[DFT (r2SCAN)] Hf₃AlC₂ MAX phase, neutral Al vacancy, calculated in a cell of 36 atoms: density of states within about 0.4 eV of the Fermi energy = 0.303 states/eV per atom
[DFT (PBEsol)] SrIn4Ga3 [P4/mmm], neutral H interstitial, 32-atom cell: density of states within about 0.4 eV of the Fermi energy = 0.344 states/eV per atom
[hybrid DFT (HSE06)] orthorhombic Ba₂Pt₄Ga₃Sb [C222], substitutional Pd on the Pt site (site 1 of 3), site fraction 1/12: density of states within about 0.4 eV of the Fermi energy = 0.322 states/eV per atom
[DFT (r2SCAN)] MgGd3O [R-3m]: density of states within about 0.4 eV of the Fermi energy = 0.766 states/eV per atom, maximum site-projected spin moment = 7.132 μB
[DFT (PBEsol)] orthorhombic La₃YSb₄ [Cmmm]: density of states within about 0.4 eV of the Fermi energy = 0.199 states/eV per atom
[DFT (PBEsol)] hexagonal U₃PdPt₂In₃ [P6̄]: density of states within about 0.4 eV of the Fermi energy = 2.193 states/eV per atom, spin polarisation in the vicinity of the Fermi level = 73.60 %, maximum site-projected spin moment = 1.960 μB, mixing enthalpy with respect to P6̄2m UPdIn and P6̄2m UPtIn = 11.80 meV/atom
[hybrid DFT (HSE06)] rhombohedral Sr₂RuGa [R3m], neutral Ga-on-Ru antisite defect, calculated in a cell of 28 atoms: density of states within about 0.4 eV of the Fermi energy = 0.568 states/eV per atom
[MS2] hexagonal Be₂Hf [P6/mmm]: density of states within about 0.4 eV of the Fermi energy = 0.548 states/eV per atom
[hybrid DFT (HSE06)] rhombohedral Mg₃Ni₂In₂ [R3̄m], neutral Ni-on-Mg antisite defect (14-fold site), calculated in a cell of 28 atoms: density of states within about 0.4 eV of the Fermi energy = 0.275 states/eV per atom
[DFT (PBEsol)] orthorhombic La₃B₂N₄ [Immm]: density of states within about 0.4 eV of the Fermi energy = 0.175 states/eV per atom
[MS-PBEl] hexagonal Y₇Rh₃ [P6₃mc], substitutional Zr on the Y site (site 1 of 3), site fraction 1/28: density of states within about 0.4 eV of the Fermi energy = 1.091 states/eV per atom
[DFT (PBEsol)] CaPt4Al6 [P-6m2], neutral Al-on-Pt antisite (10-fold site), 66-atom cell: density of states within about 0.4 eV of the Fermi energy = 0.365 states/eV per atom
[DFT (PBEsol)] triclinic ScCu₅Ga₆Si [P1], distant pair: density of states within about 0.4 eV of the Fermi energy = 0.271 states/eV per atom
[HSEsol] Ti2InS [R3m]: density of states within about 0.4 eV of the Fermi energy = 0.511 states/eV per atom
[optPBE-vdW] orthorhombic Ti₃MoSi₄ [Pmmm]: density of states within about 0.4 eV of the Fermi energy = 0.637 states/eV per atom
[HSE12s] hexagonal Cu₂Si [P6̄2m], neutral H interstitial, calculated in a cell of 27 atoms: density of states within about 0.4 eV of the Fermi energy = 0.200 states/eV per atom
[AM05] Ca2PdCuP2 [P-6m2], neutral O interstitial, 24-atom cell: density of states within about 0.4 eV of the Fermi energy = 0.230 states/eV per atom
[hybrid DFT (HSE06)] trigonal Y₆PdBi₂ [P31m], neutral Bi vacancy, calculated in a cell of 27 atoms: density of states within about 0.4 eV of the Fermi energy = 0.958 states/eV per atom
[DFT (PBEsol)] cubic BaSrPdAg [F4̄3m], substitutional Ni on the Ag site, site fraction 1/8: density of states within about 0.4 eV of the Fermi energy = 0.483 states/eV per atom
[mBEEF] orthorhombic HfNb₂B₄ [Immm], substitutional Ga on the B site (9-fold site), site fraction 1/20: density of states within about 0.4 eV of the Fermi energy = 0.180 states/eV per atom
[revTPSS] trigonal Ta₃Cr₈Ga [P3m1], substitutional Mo on the Cr site (site 2 of 4), site fraction 1/24: density of states within about 0.4 eV of the Fermi energy = 0.816 states/eV per atom
[hybrid DFT (HSE06)] tetragonal Nb₂PtNi [P4/mmm], neutral Pt vacancy, calculated in a cell of 32 atoms: density of states within about 0.4 eV of the Fermi energy = 0.607 states/eV per atom
[DFT (PBEsol)] FeB [I41/amd]: density of states within about 0.4 eV of the Fermi energy = 0.699 states/eV per atom, spin polarisation in the vicinity of the Fermi level = -59.73 %, maximum site-projected spin moment = 1.353 μB [experimental value: FeB (Pnma): ordered moment = 1.1 μB (for Fe, 4 K, magnetisation)]
[HISS+SOC] monoclinic Hf₂ZrTaS₈ [C2/m]: density of states within about 0.4 eV of the Fermi energy = 0.271 states/eV per atom
[hybrid DFT (HSE06)] hexagonal Ta₃Nb₂N₅ [P6̄m2], neutral Ta-on-Nb antisite defect, calculated in a cell of 40 atoms: density of states within about 0.4 eV of the Fermi energy = 0.031 states/eV per atom
[GAM] hexagonal Nb₂Mn₃Rh [P6₃/mmc], substitutional Cu on the Rh site, site fraction 1/6: density of states within about 0.4 eV of the Fermi energy = 1.140 states/eV per atom
[HSEsol] La2Ir4NiGe3 [P-4m2], Pt substituting for Ir (site 2 of 3), 1 in 12: density of states within about 0.4 eV of the Fermi energy = 0.451 states/eV per atom
[MS1] tetragonal La₂Pt₃AgSi₄ [P4̄m2], neutral Si vacancy (site 2 of 3), calculated in a cell of 40 atoms: density of states within about 0.4 eV of the Fermi energy = 0.462 states/eV per atom
[SOGGA] monoclinic Bi₂In₂Sb₂Te₉ [C2/m]: density of states within about 0.4 eV of the Fermi energy = 0.214 states/eV per atom
[mBEEF] orthorhombic Y₃SnTe₂ [Immm]: density of states within about 0.4 eV of the Fermi energy = 0.328 states/eV per atom
[DFT (PBEsol)] tetragonal ScMnRh₂ [P4/mmm], substitutional Pt on the Rh site, site fraction 1/16: density of states within about 0.4 eV of the Fermi energy = 0.483 states/eV per atom, spin polarisation in the vicinity of the Fermi level = 42.12 %, cell spin magnetic moment = 34.84 μB, maximum site-projected spin moment = 3.708 μB
[DFT (PBEsol)] In4BSb5 [Cm], neutral Sb vacancy (next to 4 In), 30-atom cell: density of states within about 0.4 eV of the Fermi energy = 0.262 states/eV per atom